Simulation summary

In3AsSe3 in P63mc
functional: r²SCAN+rVV10
calculated Eg: 1.29 eV

trigonal antimony triiodide
functional: HSE06
calculated Eg: 2.63 eV
expt.: band gap = 2.1 eV (single crystal, 295 K, optical absorption)

Ag2BrCl in Amm2
functional: HSE06 with spin-orbit coupling
calculated Eg: 1.89 eV

cesium lead fluoride (CsPbF3) in R3c
functional: HSE06
calculated Eg: 4.79 eV

Sn3SeS2 in P21/c
functional: HSE06
calculated Eg: 1.31 eV

LiCl3 in C2/m, start: r²SCAN
functional: GW (G0W0 from r²SCAN)
calculated Eg: 4.55 eV

In2VO5 in Pnma
functional: r2SCAN
calculated Eg: 0.00 eV

Cs2TiF6 in P-3m1
functional: r2SCAN
calculated Eg: 5.56 eV

K2CeF6 in P-62m
functional: HSE06
calculated Eg: 4.41 eV

BaSr2Br5Cl in Pm
functional: HSE06
calculated Eg: 5.05 eV

ThScPbBi in R3m
functional: r2SCAN
calculated Eg: 0.00 eV

LiCuS in Cmme
functional: HSE06
calculated Eg: 2.37 eV
expt.: LiCuS (phase not stated): optical gap = 2.0 eV (indirect transition assumed, sputtered film, optical transmission and reflection)

Mn2SbI in R-3m
functional: HSE06
calculated Eg: 0.93 eV

ZnWN2 in P63/mmc
functional: HSE06
calculated Eg: 1.14 eV

CaPt6B4 in P-3m1
functional: r²SCAN+rVV10
calculated Eg: 0.00 eV

rubidium niobate (RbNbO3) in P4mm
functional: HSE06
calculated Eg: 3.06 eV